First-principles data

- Ca₂PbS₃ [P3̄m1, trigonal]: B3PW91 computed band gap 3.28 eV
- Cl₆IrLiRb₂ [I4/m, tetragonal]: PET-MAD-S 1.6 (machine-learned potential) (remark: doubtful) lowest q = 0 optical phonon frequency ν_opt (minus sign if imaginary) 35.62 cm^-1
- Hf₃STe₅ [P3m1, trigonal]: HSE06 hybrid DFT near-Fermi-level density of states (DOS, window half-width ≈ 0.2 eV) 0.102 states/eV per atom
- TiAuGa2 [P4/mmm], on the lattice of TiAuAl2: HSE06 hybrid DFT near-Fermi-level density of states (DOS, window half-width ≈ 0.2 eV) 0.368 states/eV per atom, Fermi velocity averaged over the Fermi surface 6.305 10⁵ m/s
- Cd3HgO4 [Pm-3m]: r2SCAN meta-GGA lowest q = 0 optical phonon frequency ν_opt (minus sign if imaginary) 77.65 cm^-1
- barium thiosilicate [P2₁/m, monoclinic]: rev-vdW-DF2 (remark: doubtful) m_h* (harmonic average over directions) 0.787 m_e
- Nb₂Pd [I4/mcm, tetragonal], -2.4% biaxial (001) strain at constant perpendicular cell length: HSE06 hybrid DFT (remark: without LO-TO splitting) top zone-centre optical mode 323 cm^-1
- AlAsGaSb [Pmc2₁, orthorhombic]: rSCAN (remark: doubtful: it includes the strain energy of another functional's geometry) formation energy per atom -0.37 eV/atom
- AuCu₃Pt₂ [P4/mmm, tetragonal]: SCAN (remark: doubtful: it includes the strain energy of another functional's geometry) formation energy per atom -0.13 eV/atom
- Pd₅SnY [P4/mmm, tetragonal]: PET-OMAD-S (machine-learned potential) (remark: without LO-TO splitting) top zone-centre optical mode 210 cm^-1
- BaGe₂PtSn [I4mm, tetragonal]: GGA-PBEsol ρλ figure of merit for basal-plane transport 15.20 10⁻¹⁶ Ω m², ρλ figure of merit for c-axis transport 21.97 10⁻¹⁶ Ω m², ν_VRH 0.297, speed of sound (longitudinal, polycrystalline) 3.928 km/s, isotropic aggregate V_S 2.110 km/s, Θ_D (elastic) 247.0 K
- CuZn₂Zr₃ [P4/mmm, tetragonal]: r²SCAN+rVV10 near-Fermi-level density of states (DOS, window half-width ≈ 0.2 eV) 0.827 states/eV per atom
- GaO₃Sc [R3̄c, rhombohedral]: MACE-MPA-0+D3(BJ) (machine-learned potential) average volume per atom 10.4 Å3/atom
- C₃FLaLiO₉Y [P3m1, trigonal]: GGA-PBEsol G_VRH 39.70 GPa, VRH Young's modulus 105.6 GPa, highest phonon frequency at q = 0 for the cell used in the calculation 1490 cm^-1, ν_VRH 0.329, speed of sound (longitudinal, polycrystalline) 6.169 km/s, isotropic aggregate V_S 3.111 km/s
- wurtzite cadmium telluride [P6₃mc, hexagonal], external pressure of 4 GPa: Stillinger-Weber (force field) (remark: without LO-TO splitting) top zone-centre optical mode 187 cm^-1; vs measured: CdTe (F-43m) at ambient pressure: highest zone-centre phonon = 141 cm⁻¹ (Raman scattering)
- Al₃BN₂P₂ [P4̄m2, tetragonal]: r2SCAN meta-GGA (remark: doubtful) m_h* (harmonic average over directions) 0.436 m_e
- Mo₃W₅ [Im3̄m, cubic], at the lattice parameters of Ta₅Mo₃: GGA-PBEsol electron-phonon coupling constant λ 0.357, electronic mean free path ℓ at room temperature 12.54 nm
- C₄Co₄LuY₃ [I4̄2m, tetragonal]: GGA-PBEsol formation energy per atom -0.36 eV/atom
- Ge₂SiTi₃W₃ [P6̄2m, hexagonal]: GGA-PBEsol elastic stiffness coefficient c33 285.5 GPa, elastic stiffness coefficient c44 93.90 GPa, highest phonon frequency at q = 0 for the cell used in the calculation 479.5 cm^-1, ν_VRH 0.309, speed of sound (longitudinal, polycrystalline) 5.471 km/s, isotropic aggregate V_S 2.878 km/s
- chalcopyrite silver indium telluride: HSE06 hybrid DFT formation energy per atom -0.42 eV/atom; vs measured: formation enthalpy = -115.1 kJ/mol (powder, 298 K, solid-state EMF at 420-489 K)
- BaF₆Fr₂Sr [Fm3̄m, cubic]: r2SCAN meta-GGA average volume per atom 23.9 Å3/atom
- Pb3ZnSe2Te2 [R-3m]: HSE03 m_e* 0.15 m_e
- BaMgPd₂Zn₂ [P3̄m1, trigonal], (112̄0) plane strained biaxially by +0.5%: PET-OMat-S (machine-learned potential) lowest q = 0 optical phonon frequency ν_opt (minus sign if imaginary) 58.44 cm^-1
- Hf3NbRh2 [P4/mmm]: rev-vdW-DF2 average volume per atom 17.9 Å3/atom
- In2Ga3As2Sb3 [R3m], +1% biaxial strain in the (10-10) plane, other dimensions held: r2SCAN meta-GGA strain energy per atom 2.183 meV/atom, mean in-plane stress σ_∥ (positive = tensile) 1.218 GPa
- C₄HfScTi₂ [P2/m, monoclinic]: GGA-PBEsol average volume per atom 11.0 Å3/atom
- chalcopyrite Sb₂SiZn: r2SCAN meta-GGA average volume per atom 27.5 Å3/atom
- HfNbO₆W [P1, triclinic]: PBEsol+DMFT computed band gap 0.00 eV
- GaLaNiPt [R3m, rhombohedral]: HISS+SOC near-Fermi-level density of states (DOS, window half-width ≈ 0.2 eV) 0.466 states/eV per atom, Fermi velocity averaged over the Fermi surface 5.425 10⁵ m/s
- AgBr₄CoCu [I4̄, tetragonal], -1.5% strain applied along the [110] axis: HSE06 hybrid DFT largest local magnetic moment (spin contribution) 2.657 Bohr magnetons
- PtSeSr₂ [P4/mmm, tetragonal]: GGA-PBEsol (remark: doubtful) m_h* (harmonic average over directions) 0.297 m_e
- cyclohexaselenium (selenium), external pressure of 2 GPa: DD-PBE0 computed direct gap E_g,dir 1.794 eV; vs measured: Se (P3221) at ambient pressure: smallest direct gap = 1.95 eV (at an unstated temperature)